With HSEsol, we obtain for Ca<sub>3</sub>In<sub>2</sub>As<sub>4</sub> [Pnnm] (ε<sub>biax</sub> = +1.5% in the (010) plane) a theoretical VBM–CBM gap of 0.72 eV.

Calculations on ZrNbSi2 [Pmmm] (at 2.5 GPa) with DFT (PBEsol) yield a longest Zr bond length in the first coordination shell of 2.988 Å and a ΔV/V<sub>0</sub> of -1.702 %.

Calculations on SnTiTe<sub>4</sub> [P-3m1] (pressurized to 1.5 GPa) with rev-vdW-DF2 yield an atomic volume of 28.3 Å^3/atom.

With revPBE, we obtain for Rh<sub>3</sub>Co<sub>3</sub>Al<sub>2</sub> [P-6m2] a D(E) averaged from about 0.2 eV below to about 0.2 eV above E<sub>F</sub> of 1.500 states/eV per atom, a spin polarization near the Fermi level of -43.33 % and a largest single-site spin moment (m<sub>max</sub>) of 1.537 μB.

Calculations on TlNiPO<sub>4</sub> [C2/c] with PBE+U yield an atomic volume of 15.2 Å^3/atom.

With PBE+D3(BJ), we obtain for MoSSe [P-3m1] an atomic volume of 18.5 Å^3/atom.

Calculations on SbNbF8 [C2/m] with PBE+D3(BJ) yield a D(E) averaged from about 0.2 eV below to about 0.2 eV above E<sub>F</sub> of 0.257 states/eV per atom.

With SevenNet-l3i5 (machine-learned potential), we obtain for PbSi<sub>3</sub>C<sub>2</sub>Ge<sub>2</sub> [Pm] (remark: doubtful: it relaxed to a cell whose proportions differ from the given one's by over 8%; without LO-TO splitting) a highest-frequency Γ mode without LO–TO splitting of 818 cm⁻¹.

With DFT-LDA, we obtain for orthorhombic GeSe (+1.5% strain applied along the [001] axis) (remark: doubtful: it relaxed to a cell whose proportions differ from the given one's by over 8%) a hole eff. mass (directional harmonic avg.) of 0.280 m₀, an elastic strain energy of 0.260 meV/atom and a uniaxial stress σ (positive in tension) of 0.323 GPa.

With DFT (PBE), we obtain for KCuMnS<sub>2</sub> [I-4m2] (remark: doubtful: it includes the strain energy of another functional's geometry) an E<sub>f</sub> of -0.71 eV atom⁻¹.

Calculations on Th<sub>2</sub>SbN<sub>2</sub> [I4/mmm] (ε<sub>biax</sub> = -1% in the (001) plane) with r2SCAN meta-GGA (remark: without LO-TO splitting) yield a highest-frequency Γ mode without LO–TO splitting of 569 cm⁻¹.

With DFT (PBEsol), we obtain for GeSi<sub>3</sub>O<sub>8</sub> [Cmmm] (ε<sub>biax</sub> = +1.6% in the (001) plane) a unit-cell edge length a of 6.084 Å, a lattice parameter b of 6.131 Å, a length of lattice vector c of 5.420 Å, a D<sub>calc</sub> of 4.679 g/cm³, a mean nearest-neighbour (NN) spacing of 1.778 Å and a shortest Si–X distance (X in the first shell) of 1.761 Å.

With DFT-LDA, we obtain for RbCdF<sub>3</sub> [Pm-3m] an atomic volume of 16.1 Å^3/atom.

Calculations on Ta<sub>4</sub>BC [I422] ([001]–[100] shear strain: +2.25%) with r2SCAN meta-GGA yield a D(E) averaged from about 0.2 eV below to about 0.2 eV above E<sub>F</sub> of 0.447 states/eV per atom, an elastic strain energy of 3.347 meV/atom and a shear stress of 3.674 GPa.

With SevenNet-l3i5 (machine-learned potential), we obtain for SnSi3C4 [Amm2] (-1.6% uniaxial strain along [100]) (remark: without LO-TO splitting) a highest-frequency Γ mode without LO–TO splitting of 810 cm⁻¹.

With DFT (PBE), we obtain for NaMo<sub>3</sub>Se<sub>3</sub> [P6<sub>3</sub>/m] (under biaxial strain of -1.5% in the (11-20) plane, other dimensions fixed) a mean nearest-neighbour (NN) spacing of 2.722 Å, a shortest Na–X distance (X in the first shell) of 3.220 Å and a longest Na bond length in the first coordination shell of 3.636 Å.

Calculations on Pt<sub>2</sub>SiGe [Pmc2<sub>1</sub>] with PET-OMAD-S (machine-learned potential) yield an atomic volume of 15.5 Å^3/atom.

Calculations on Pb<sub>2</sub>ZrTiO<sub>6</sub> [P4mm] with r2SCAN meta-GGA yield a hole eff. mass (directional harmonic avg.) of 0.537 m₀.

Calculations on CrB<sub>3</sub>P [P2<sub>1</sub>/c] with DFT (PBE) yield an E<sub>f</sub> of -0.04 eV atom⁻¹.

With r2SCAN meta-GGA, we obtain for NbMoSi<sub>4</sub> [Cmme] a D(E) averaged from about 0.4 eV below to about 0.4 eV above E<sub>F</sub> of 0.261 states/eV per atom.

Calculations on MnNbSi<sub>2</sub> [P2<sub>1</sub>] (-0.8% strain applied along the [010] axis) with MACE-MPA-0 (machine-learned potential) yield an elastic strain energy of 0.700 meV/atom and a uniaxial stress σ (positive in tension) of -1.943 GPa.

With DFT (PBEsol), we obtain for SrCaSn<sub>2</sub>O<sub>6</sub> [P4/mmm] (remark: doubtful) a hole eff. mass (directional harmonic avg.) of 1.006 m₀.

With DFT (PBEsol), we obtain for CaAl<sub>2</sub>TiO<sub>6</sub> [P4/mmm] an atomic volume of 9.5 Å^3/atom.

Calculations on WTaCSi [R3m] with PET-OMAD-S (machine-learned potential) yield an elastic stiffness coefficient c<sub>11</sub> of 206.2 GPa, an elastic stiffness coefficient c<sub>12</sub> of 164.4 GPa, an elastic stiffness coefficient c<sub>13</sub> of 227.3 GPa, an elastic stiffness coefficient c<sub>33</sub> of 356.5 GPa and an elastic stiffness coefficient c<sub>44</sub> of -46.09 GPa.

With DFT-LDA, we obtain for IrCoAl2 [P4/mmm] (+2% uniaxial strain along [110]) a total magnetic moment per atom of 0.00 μ_B/atom.

Calculations on HfZrO<sub>4</sub> [P-4m2] with DFT (PBE) (remark: doubtful: it includes the strain energy of another functional's geometry) yield an E<sub>f</sub> of -3.47 eV atom⁻¹.

Calculations on a two-dimensional crystal of CrI<sub>3</sub> with SCAN (remark: doubtful: it includes the strain energy of another functional's geometry) yield an E<sub>f</sub> of -0.84 eV atom⁻¹.

Calculations on Ca3Ga8 [Immm] (+2% biaxial strain in the (001) plane, other dimensions held) with PBE+D3 yield a D(E) averaged from about 0.4 eV below to about 0.4 eV above E<sub>F</sub> of 0.361 states/eV per atom.

Calculations on Sn<sub>4</sub>S<sub>5</sub>Se<sub>3</sub> [R3m] with DFT-LDA yield an effective mass of electrons of 0.31 m₀.

With PET-OMat-S (machine-learned potential), we obtain for stannite Cu<sub>2</sub>ZnSnS<sub>4</sub> an atomic volume of 20.3 Å^3/atom. In experiments on Cu2ZnSnS4 (I-4), the volume is 20.02 Å³/atom (293 K, diffraction).

Calculations on nitratine (NaNO3) [R-3c] (+1% uniaxial strain along [11-20], other dimensions held) with r2SCAN meta-GGA yield a mean nearest-neighbour (NN) spacing of 1.481 Å, a shortest Na–X distance (X in the first shell) of 2.368 Å and a longest Na bond length in the first coordination shell of 2.382 Å.

With MACE-MPA-0 (machine-learned potential), we obtain for Al<sub>2</sub>O<sub>2</sub>Se [I4/mmm] (remark: without LO-TO splitting) a highest-frequency Γ mode without LO–TO splitting of 655 cm⁻¹.